When YZnCCl (No. 164) is calculated with HSE06+D3, the mean atomic volume is 16.9 Å3/atom.

We ran r²SCAN on YB2C2 (No. 127) and found that its mean atomic volume is 10.2 Å3/atom.

When MgAs2O4 (No. 135) is calculated with r²SCAN, the mean atomic volume is 14.0 Å3/atom.

We ran r²SCAN on La3GaN (Cmcm) and found that its mean atomic volume is 25.9 Å3/atom.

When Li3Ag2H3 (No. 139) is calculated with vdW-DF3-opt2, the mean atomic volume is 10.4 Å3/atom.

We ran r2SCAN+rVV10 on Tl2BaSnTe4 (No. 121) and found that its mean atomic volume is 35.1 Å3/atom.

We ran r2SCAN+rVV10 on Na2ZnNCl (No. 123) and found that its mean atomic volume is 17.2 Å3/atom.

We ran r2SCAN+rVV10 on SrHCl (No. 129) and found that its mean atomic volume is 19.2 Å3/atom. In the lab, SrHCl (P4/nmm) shows a volume of 19.55 Å³/atom (diffraction).